formula & symmetry & case & functional & atomic volume [Å³/atom] & expt. \\
\hline
Ta5Mo & P2/m & - & hybrid DFT (HSE06) & 17.6 & - \\
ordered Zn$_{0.5}$Hg$_{0.5}$Se$_{0.5}$Te$_{0.5}$ & P3m1, #156 & under biaxial strain of -1.5% in the (001) plane & rev-vdW-DF2 & 29.4 & - \\
MnTe$_2$Zn & P$\bar{4}$m2, #115 & - & rVV10 & 28.1 & - \\
ordered Ga$_{0.75}$Al$_{0.25}$P$_{0.5}$As$_{0.5}$ & Pmm2, #25 & pressure: 1 GPa & DFT-PBEsol & 21.1 & - \\
Si2SnGe & Cc & +1% uniaxial strain along [001] & LAK & 25.0 & - \\
AgTiZr & I4mm, #107 & - & DFT (LDA) & 18.0 & - \\
GeSiW & C2/m, #12 & - & DFT (r2SCAN) & 14.2 & - \\
Hf$_3$In & Pm$\bar{3}$n, #223 & pressure: 6 GPa & DFT-PBEsol & 20.0 & - \\
MAX-phase CGaNb$_2$ & - & under biaxial strain of +0.75% in the (0001) plane & r²SCAN+D3(BJ)-ATM+SOC & 14.4 & - \\
Cd$_2$InLiSe$_3$Te & Cm, #8 & - & DFT-PBEsol & 28.4 & - \\
BaHgSn & P$\bar{6}$m2, #187 & - & DFT-PBEsol & 33.2 & BaHgSn (P63/mmc): volume 33.17 Å³/atom (diffraction) \\
ordered AlP$_{0.5}$Sb$_{0.5}$ & R3m, #160 & under uniaxial strain of +2.25% in the [0001] direction & MACE-MPA-0 (machine-learned potential) & 25.0 & - \\